Calculated properties

With MACE-MPA-0 (machine-learned potential), we obtain for Gd2GaAlO6 in No. 146 an E_form of -3.00 eV per atom. Calculations on B2NP in No. 156 with LDA (remark: doubtful: it includes the strain energy of another functional's geometry) yield an E_form of 0.00 eV per atom. Calculations on Ba2VIrO6 in Fm-3m with PBE+U yield an E_form of -2.43 eV per atom. Calculations on Ga2In2PAs3 in No. 8 with PBE+D4 (remark: doubtful: it includes the strain energy of another functional's geometry) yield an E_form of -0.19 eV per atom. In experiments on CsPbI3 (Pnma), the formation enthalpy is -538.9 kJ/mol (solution calorimetry in DMSO). Calculations on delta-CsPbI3 with MACE-MPA-0 (machine-learned potential) yield an E_form of -1.20 eV per atom. Calculations on Cu2SnO4 in No. 121 with PBEsol yield an E_form of -0.79 eV per atom. Calculations on Ba3LaSi8 in No. 65 with SevenNet-l3i5 (machine-learned potential) yield an E_form of -0.40 eV per atom. Calculations on TiWN in No. 8 with PBEsol yield an E_form of -1.01 eV per atom.